{"formula": "C4H2N10O7", "sg": "Pc", "case": "at 6 GPa", "xc": "SOGGA11", "remark": "doubtful", "average electron effective mass [m₀]": 4.71}
{"formula": "WMo8", "sg": "I4/mmm", "xc": "vdW-DF3-opt1", "average DOS within approximately ±0.2 eV of the Fermi level [states/eV per atom]": 0.629}
{"formula": "Cs2ZrBr5Cl", "sg": "I4mm", "xc": "PET-OMAD-S (machine-learned potential)", "min. optical phonon freq. at Γ (imag. as negative) [cm^-1]": 25.31}
{"formula": "SrNiO3", "sg": "P63mc", "case": "-1.5% biaxial strain in the (11-20) plane", "xc": "WC", "computed minimum vertical band gap [eV]": 1.342}
{"formula": "Ag9Cu", "sg": "C2/m", "case": "+1% strain applied along the [001] axis", "xc": "PET-OMat-S (machine-learned potential)", "energy relative to the unstrained structure [meV/atom]": 0.236, "uniaxial stress (tension positive) [GPa]": 0.433}
{"formula": "Sn3Te4", "sg": "R-3m", "case": "ε_biax = +1.5% in the (0001) plane", "xc": "r²SCAN+rVV10", "average DOS within approximately ±0.2 eV of the Fermi level [states/eV per atom]": 0.214, "energy relative to the unstrained structure [meV/atom]": 3.709, "avg. in-plane stress (+ = tension) [GPa]": 1.188}
{"formula": "InSeBr", "sg": "P21/m", "xc": "rev-vdW-DF2", "average electron effective mass [m₀]": 0.17}
{"formula": "Mg2Sn4Se5Te", "sg": "P3m1", "xc": "PBEsol", "formation energy per atom [eV atom⁻¹]": -0.63}
{"formula": "stannite Cu2CdSnTe4", "case": "ε_biax = -1.2% in the (110) plane", "xc": "r2SCAN", "volume [Å^3/atom]": 29.8}
{"formula": "Na3Ba3As2Bi", "sg": "P-62m", "case": "at 3 GPa", "xc": "PBEsol", "volume [Å^3/atom]": 28.9}
{"formula": "Ba2CaSn2O7", "sg": "I4/mmm", "case": "at 10 GPa", "xc": "HSE06", "volume [Å^3/atom]": 13.9}
{"formula": "Pb2ZrTaO6", "sg": "Fm-3m", "xc": "LDA", "computed E_g [eV]": 0.00}
{"formula": "Li4IrO4", "sg": "I4/m", "xc": "HISS", "remark": "not the ground state", "computed E_g [eV]": 2.94}
{"formula": "In5GaP3Sb3", "sg": "P3m1", "xc": "PBEsol", "formation energy per atom [eV atom⁻¹]": -0.10}
{"formula": "Dy2CuGa", "sg": "P4/mmm", "xc": "SevenNet-l3i5 (machine-learned potential)", "remark": "not the ground state", "modulus of rigidity (Hill average) [GPa]": 18.03, "VRH Young's modulus [GPa]": 49.79, "c11 [GPa]": 94.56, "c12 [GPa]": 55.70, "c13 [GPa]": 58.19, "c33 [GPa]": 93.17}
{"formula": "W2Mo2CrC5", "sg": "Pm", "case": "ordered Amm2 structure with 0% unlike-atom pairs", "xc": "PET-OMat-S (machine-learned potential)", "configurational energy relative to the ordered Amm2 structure containing 25% unlike pairs [meV/atom]": 2.504}
{"formula": "Sc3Ni2Si4", "sg": "C2/m", "xc": "r2SCAN", "⟨d_NN⟩ (Ni site, 3-fold coordination) [Å]": 2.270}
{"formula": "CsCl-type TiRu", "case": "-1.5% strain applied along the [111] axis", "xc": "v2-sregTM", "average DOS within approximately ±0.2 eV of the Fermi level [states/eV per atom]": 0.244, "Fermi velocity averaged over the Fermi surface [10⁵ m/s]": 7.198}
{"formula": "PbSi2Ge3", "sg": "F222", "xc": "r2SCAN", "remark": "doubtful: the gap is so narrow that the bands may be crossed or inverted", "computed E_g [eV]": 0.04}
{"formula": "Ru2Co3Si10", "sg": "R-3m", "case": "at 10 GPa", "xc": "r2SCAN", "volume [Å^3/atom]": 12.8}
{"formula": "Sn2ZrS6", "case": "2D sheet", "xc": "r2SCAN", "min. optical phonon freq. at Γ (imag. as negative) [cm^-1]": 32.16}
{"formula": "CGe13Si2", "sg": "P3m1", "case": "ε_biax = -1% in the (0001) plane", "xc": "GFN1-xTB (tight binding)", "average DOS within approximately ±0.4 eV of the Fermi level [states/eV per atom]": 0.131, "energy relative to the unstrained structure [meV/atom]": 2.314, "avg. in-plane stress (+ = tension) [GPa]": -1.676}
{"formula": "LaYAsSb", "sg": "R3m", "xc": "HSE06", "computed E_g [eV]": 0.00}
{"formula": "SnSeTe", "sg": "C2/m", "case": "ε_biax = +0.5% in the (100) plane", "xc": "HSE06", "computed E_g [eV]": 0.00}
{"formula": "C6H8B2O4", "sg": "P-1", "case": "under biaxial strain of +2.4% in the (010) plane, other dimensions fixed", "xc": "N12-SX", "average electron effective mass [m₀]": 1.80}
{"formula": "MgSiB4", "sg": "P6/mmm", "xc": "r2SCAN", "cell length a [Å]": 3.022, "unit cell dimension c [Å]": 6.757, "density [g/cm³]": 2.972, "mean nearest-neighbour distance [Å]": 1.973}
{"formula": "ZnAl2O4 spinel", "sg": "Fd-3m", "observed": "volume = 9.46 Å³/atom (diffraction)", "xc": "r2SCAN", "volume [Å^3/atom]": 9.4}
{"formula": "Hf4ZrBN4", "sg": "I4/m", "xc": "MACE-MPA-0 (machine-learned potential)", "volume [Å^3/atom]": 12.1}
{"formula": "C16H11IO", "sg": "P1", "xc": "GLLB-SC", "hole effective mass m_h* harmonically averaged over directions [m₀]": 2.600}
{"formula": "YSc2Pb4", "sg": "Immm", "xc": "r2SCAN", "volume [Å^3/atom]": 27.8}
{"formula": "BeAs2", "sg": "C2/c", "xc": "LAK", "hole effective mass m_h* harmonically averaged over directions [m₀]": 0.220}
{"formula": "LuScTa2O8", "sg": "P2", "case": "ε_biax = -0.75% in the (100) plane", "xc": "PBEsol", "remark": "doubtful", "hole effective mass m_h* harmonically averaged over directions [m₀]": 2.198}